Computed values

crystal  symmetry  theory  remark  highest optical phonon frequency at Γ [cm⁻¹]  observed
VAgAl₂  P4/mmm  DFT-PBEsol  without LO-TO splitting  335  -
Mn₂FeAl₃  P4/mmm  SevenNet-0 (machine-learned potential)  without LO-TO splitting  297  -
TiTaNbRu₃  P4mm  DFT-PBEsol  without LO-TO splitting  289  -
WRh5  P-62m  MACE-MPA-0 (machine-learned potential)  without LO-TO splitting  213  -
CsSnSbBr₆  P312  PET-OMAD-S (machine-learned potential)  without LO-TO splitting  170  -
InGa₄Bi  P6/mmm  PET-OMat-S (machine-learned potential)  doubtful: it relaxed to a cell whose proportions differ from the given one's by over 8%; without LO-TO splitting  116  -
Cr5MnRh6  Cmmm  DFT-PBEsol  not the ground state; doubtful; without LO-TO splitting  303  -
Hf₂CrN₃  Immm  MACE-MPA-0 (machine-learned potential)  without LO-TO splitting  511  -
In2Al3P4Sb  R3m  PET-MAD-S 1.6 (machine-learned potential)  without LO-TO splitting  441  -
RhCo₄  R3̄m  DFT-PBEsol  without LO-TO splitting  283  -
Sc4Rh5In  P4/mmm  DFT-PBEsol  without LO-TO splitting  336  -
SrPd2In  P63/mmc  PET-OMat-S (machine-learned potential)  without LO-TO splitting  171  -
Ni2AuAgSn4  C2/m  PET-OMat-S (machine-learned potential)  without LO-TO splitting  219  -
Ti₄Co₅Ag  P4/mmm  DFT-PBEsol  without LO-TO splitting  336  -
VMn₂Al₅  I4/mmm  DFT-PBEsol  without LO-TO splitting  386  -
ScZrRuIr  F4̄3m  PET-OMAD-S (machine-learned potential)  without LO-TO splitting  265  -
ordered In₀.₈Ga₀.₂As  I4̄  PET-MAD-S 1.6 (machine-learned potential)  without LO-TO splitting  233  In0.8Ga0.2As (alloy, F-43m): highest zone-centre phonon 250 cm⁻¹ (far-infrared reflectivity)
Zr₁₀Ga₆N  P3̄1m  DFT-PBEsol  without LO-TO splitting  444  -
TaIr₃  R3̄m  DFT-PBEsol  without LO-TO splitting  214  -
CrTiZrN₃  I4mm  PET-OMat-S (machine-learned potential)  without LO-TO splitting  613  -
Ni5Cu6  C2/m  EAM (force field)  without LO-TO splitting  257  -
ZrNbGa  P4/nmm  SevenNet-l3i5 (machine-learned potential)  without LO-TO splitting  221  -
La₃Pd₆Zn₂Al  P3̄m1  PET-OMAD-S (machine-learned potential)  without LO-TO splitting  334  -
SrRuPF  P4/nmm  DFT-PBEsol  without LO-TO splitting  369  -